First-principles data

| Formula | Symmetry | experimental value | Functional | Theoretical band gap [eV] |
|---|---|---|---|---|
| Sc<sub>3</sub>Ga<sub>5</sub>O<sub>12</sub> | Pc, monoclinic | - | an optimally tuned hybrid with spin-orbit coupling | 6.06 |
| chalcopyrite ZnGeAs<sub>2</sub> | - | band gap 1.15 eV (chalcopyrite, at Γ) | HSE06 hybrid DFT | 1.12 |
| tetragonal TlInTe2 | I4/mcm | band gap 0.86 eV (indirect) | HSE06 hybrid DFT | 1.15 |
| Rb<sub>2</sub>Na<sub>4</sub>Zn<sub>2</sub>O<sub>5</sub> | C2/m, monoclinic | - | r2SCAN meta-GGA | 1.73 |
| NaCaSb | Pnma, orthorhombic | - | HSE06 hybrid DFT | 1.72 |
| NbOCl<sub>2</sub> | C2, monoclinic | - | HSE06 hybrid DFT | 1.85 |
| KCaF<sub>3</sub> | Pnma, orthorhombic | band gap 10.86 eV | DD-r²SCANH | 12.79 |
| Tl<sub>2</sub>CuIn<sub>3</sub>S<sub>6</sub> | R3m, rhombohedral | - | HSE06 hybrid DFT | 1.20 |
| Hf<sub>4</sub>CNCl<sub>4</sub> | P2/m, monoclinic | - | r²SCAN+rVV10 | 0.00 |
| Tl2Ti2O5 | C2/m | - | HSE06 hybrid DFT | 3.32 |
| RhTeCl | C2/m, monoclinic | band gap 0.7 eV (295 K, transmission EELS excitation onset) | HSE06 hybrid DFT | 1.79 |
| CsInF<sub>4</sub> | P4/mbm, tetragonal | - | HSE06 hybrid DFT | 6.51 |
| orthorhombic GeS | - | band gap 1.65 eV (orthorhombic, direct) | r2SCAN meta-GGA | 1.36 |
| Cs3Mg2F7 | I4/mmm | - | r2SCAN meta-GGA | 7.46 |
| Sr<sub>3</sub>Ga<sub>3</sub>Si<sub>2</sub>AsO<sub>14</sub> | P321, trigonal | - | DFT (PBEsol) | 3.58 |
| Na<sub>2</sub>Au<sub>3</sub>Si | R-3m, rhombohedral | - | r2SCAN meta-GGA | 0.00 |